DFT results

We ran r²SCAN+U on monoclinic Fe$_{3}$B$_{7}$O$_{14}$ (space group Cc) (at 600 K) and found that its lattice heat conductivity is 5.8 W/(m·K), its lattice thermal conductivity κ$_{l}$ in the absence of isotopic disorder is 5.8 W/(m·K), its phonon thermal conductivity κ$_{ph}$ in grains of size 100 nm is 4.1 W/(m·K), its thermal diffusivity α (lattice only) is 1.6 mm²/s, its C$_{V}$ per unit volume is 3.66 MJ/(m³ K) and its heat-capacity-weighted relative anharmonic linewidth (% of phonon frequency) is 1.7.
When In3GaN4 (space group Cm) (at 300 K) is calculated with DFT (r2SCAN), the lattice heat conductivity is 57 W/(m·K), the lattice thermal conductivity κ$_{l}$ in the absence of isotopic disorder is 58 W/(m·K), the phonon thermal conductivity κ$_{ph}$ in grains of size 100 nm is 20 W/(m·K), the thermal diffusivity α (lattice only) is 26 mm²/s, the C$_{V}$ per unit volume is 2.19 MJ/(m³ K) and the heat-capacity-weighted relative anharmonic linewidth (% of phonon frequency) is 0.32.
When monoclinic Ca$_{3}$AlN$_{3}$ (space group P2$_{1}$/c) (at 600 K) is calculated with DFT (r2SCAN), the phonon thermal conductivity along the a axis is 2.1 W/(m·K), the b-axis lattice thermal conductivity is 2.0 W/(m·K) and the phonon thermal conductivity parallel to c is 2.1 W/(m·K).
When monoclinic CoMnSc$_{2}$O$_{6}$ (space group P2$_{1}$/c) (at 300 K) is calculated with r²SCAN+U, the phonon thermal conductivity along the a axis is 4.5 W/(m·K), the b-axis lattice thermal conductivity is 4.7 W/(m·K) and the phonon thermal conductivity parallel to c is 3.9 W/(m·K).
We ran DFT (r2SCAN) on monoclinic Mg$_{2}$Pt$_{3}$O$_{8}$ (space group C2/m) (at 600 K) and found that its lattice heat conductivity is 13 W/(m·K), its lattice thermal conductivity κ$_{l}$ in the absence of isotopic disorder is 13 W/(m·K), its phonon thermal conductivity κ$_{ph}$ in grains of size 100 nm is 7.6 W/(m·K), its thermal diffusivity α (lattice only) is 3.9 mm²/s, its C$_{V}$ per unit volume is 3.26 MJ/(m³ K) and its heat-capacity-weighted relative anharmonic linewidth (% of phonon frequency) is 2.3.
We ran DFT (r2SCAN) on tetragonal ordered Ba$_{0.8}$Sr$_{0.2}$F$_{2}$ (space group I4/m) (at 300 K) and found that its phonon thermal conductivity along the a axis is 4.5 W/(m·K), its b-axis lattice thermal conductivity is 4.5 W/(m·K) and its phonon thermal conductivity parallel to c is 4.7 W/(m·K).
When cubic ZnCo$_{2}$Te$_{4}$ (space group Fd$\bar{3}$m) (at 300 K) is calculated with DFT (r2SCAN), the lattice heat conductivity is 9.8 W/(m·K), the lattice thermal conductivity κ$_{l}$ in the absence of isotopic disorder is 10 W/(m·K), the phonon thermal conductivity κ$_{ph}$ in grains of size 100 nm is 4.5 W/(m·K), the thermal diffusivity α (lattice only) is 5.8 mm²/s, the C$_{V}$ per unit volume is 1.70 MJ/(m³ K) and the heat-capacity-weighted relative anharmonic linewidth (% of phonon frequency) is 0.65.
When trigonal Er$_{2}$O$_{2}$Se (space group P$\bar{3}$m1) (at 300 K) is calculated with DFT (r2SCAN), the phonon thermal conductivity along the a axis is 18 W/(m·K), the b-axis lattice thermal conductivity is 18 W/(m·K) and the phonon thermal conductivity parallel to c is 11 W/(m·K).
We ran r²SCAN+rVV10 on orthorhombic CsP$_{7}$ (space group Pbcm) (at 300 K) and found that its phonon thermal conductivity along the a axis is 0.53 W/(m·K), its b-axis lattice thermal conductivity is 0.48 W/(m·K) and its phonon thermal conductivity parallel to c is 2.1 W/(m·K).
When tetragonal In$_{2}$MoO$_{6}$ (space group P4$_{2}$/mnm) (at 300 K) is calculated with DFT (r2SCAN), the phonon thermal conductivity along the a axis is 8.1 W/(m·K), the b-axis lattice thermal conductivity is 8.1 W/(m·K) and the phonon thermal conductivity parallel to c is 7.6 W/(m·K).
When 8H-SiC (at 600 K) is calculated with DFT (r2SCAN), the lattice heat conductivity is 130 W/(m·K), the lattice thermal conductivity κ$_{l}$ in the absence of isotopic disorder is 140 W/(m·K), the phonon thermal conductivity κ$_{ph}$ in grains of size 100 nm is 60 W/(m·K), the thermal diffusivity α (lattice only) is 40 mm²/s, the C$_{V}$ per unit volume is 3.33 MJ/(m³ K) and the heat-capacity-weighted relative anharmonic linewidth (% of phonon frequency) is 0.37.
We ran DFT (r2SCAN) on monoclinic Hf$_{3}$N$_{4}$ (space group C2/m) (at 300 K) and found that its lattice heat conductivity is 13 W/(m·K), its lattice thermal conductivity κ$_{l}$ in the absence of isotopic disorder is 13 W/(m·K), its phonon thermal conductivity κ$_{ph}$ in grains of size 100 nm is 8.2 W/(m·K), its thermal diffusivity α (lattice only) is 5.4 mm²/s, its C$_{V}$ per unit volume is 2.39 MJ/(m³ K) and its heat-capacity-weighted relative anharmonic linewidth (% of phonon frequency) is 1.5.
When NiTeO4 (space group Imma) (at 300 K) is calculated with r²SCAN+U, the phonon thermal conductivity along the a axis is 12 W/(m·K), the b-axis lattice thermal conductivity is 22 W/(m·K) and the phonon thermal conductivity parallel to c is 10 W/(m·K).
We ran DFT (r2SCAN) on AgZn2WO6 (space group P1) (at 300 K) and found that its phonon thermal conductivity along the a axis is 3.5 W/(m·K), its b-axis lattice thermal conductivity is 3.2 W/(m·K) and its phonon thermal conductivity parallel to c is 2.9 W/(m·K).
When LaCuO3 (space group Pbcm) (at 300 K) is calculated with DFT (r2SCAN), the lattice heat conductivity is 9.3 W/(m·K), the lattice thermal conductivity κ$_{l}$ in the absence of isotopic disorder is 9.3 W/(m·K), the phonon thermal conductivity κ$_{ph}$ in grains of size 100 nm is 5.1 W/(m·K), the thermal diffusivity α (lattice only) is 3.9 mm²/s, the C$_{V}$ per unit volume is 2.37 MJ/(m³ K) and the heat-capacity-weighted relative anharmonic linewidth (% of phonon frequency) is 1.5.
We ran r²SCAN+U on CuCrO2 (space group P63/mmc) (at 300 K) and found that its phonon thermal conductivity along the a axis is 64 W/(m·K), its b-axis lattice thermal conductivity is 64 W/(m·K) and its phonon thermal conductivity parallel to c is 88 W/(m·K). Experimentally, CuCrO2 (R-3m) has a thermal conductivity of 5.5 W/(m K) (polycrystal, 300 K).
We ran DFT (r2SCAN) on Be2SnGeAs4 (space group I-4) (at 600 K) and found that its lattice heat conductivity is 13 W/(m·K), its lattice thermal conductivity κ$_{l}$ in the absence of isotopic disorder is 14 W/(m·K), its phonon thermal conductivity κ$_{ph}$ in grains of size 100 nm is 6.0 W/(m·K), its thermal diffusivity α (lattice only) is 7.1 mm²/s, its C$_{V}$ per unit volume is 1.89 MJ/(m³ K) and its heat-capacity-weighted relative anharmonic linewidth (% of phonon frequency) is 0.95.
When triclinic Hg$_{2}$Mo$_{2}$O$_{7}$ (space group P$\bar{1}$) (at 300 K) is calculated with DFT (r2SCAN), the lattice heat conductivity is 2.1 W/(m·K), the lattice thermal conductivity κ$_{l}$ in the absence of isotopic disorder is 2.1 W/(m·K), the phonon thermal conductivity κ$_{ph}$ in grains of size 100 nm is 1.7 W/(m·K), the thermal diffusivity α (lattice only) is 0.98 mm²/s, the C$_{V}$ per unit volume is 2.12 MJ/(m³ K) and the heat-capacity-weighted relative anharmonic linewidth (% of phonon frequency) is 3.0.
We ran r²SCAN+U on MnCrSnO6 (space group P42nm) (at 600 K) and found that its phonon thermal conductivity along the a axis is 7.6 W/(m·K), its b-axis lattice thermal conductivity is 7.6 W/(m·K) and its phonon thermal conductivity parallel to c is 8.7 W/(m·K).
We ran r²SCAN+rVV10 on tetragonal ordered GaSb$_{0.5}$As$_{0.5}$ (space group I$\bar{4}$2d) (at 600 K) and found that its phonon thermal conductivity along the a axis is 10 W/(m·K), its b-axis lattice thermal conductivity is 10 W/(m·K) and its phonon thermal conductivity parallel to c is 9.0 W/(m·K).
We ran DFT (r2SCAN) on orthorhombic PtGeSe (space group Pca2$_{1}$) (at 300 K) and found that its lattice heat conductivity is 15 W/(m·K), its lattice thermal conductivity κ$_{l}$ in the absence of isotopic disorder is 16 W/(m·K), its phonon thermal conductivity κ$_{ph}$ in grains of size 100 nm is 7.0 W/(m·K), its thermal diffusivity α (lattice only) is 7.2 mm²/s, its C$_{V}$ per unit volume is 2.09 MJ/(m³ K) and its heat-capacity-weighted relative anharmonic linewidth (% of phonon frequency) is 0.32.
We ran DFT (r2SCAN) on tetragonal ordered BeTe$_{0.5}$Se$_{0.5}$ (space group P$\bar{4}$m2) (at 600 K) and found that its phonon thermal conductivity along the a axis is 23 W/(m·K), its b-axis lattice thermal conductivity is 23 W/(m·K) and its phonon thermal conductivity parallel to c is 17 W/(m·K).
When tetragonal TaO$_{2}$ (space group I4$_{1}$/a) (at 600 K) is calculated with DFT (r2SCAN), the phonon thermal conductivity along the a axis is 3.1 W/(m·K), the b-axis lattice thermal conductivity is 3.1 W/(m·K) and the phonon thermal conductivity parallel to c is 3.6 W/(m·K).
When TmFeO3 (space group Pnma) (at 300 K) is calculated with r²SCAN+U, the phonon thermal conductivity along the a axis is 5.1 W/(m·K), the b-axis lattice thermal conductivity is 4.6 W/(m·K) and the phonon thermal conductivity parallel to c is 5.2 W/(m·K).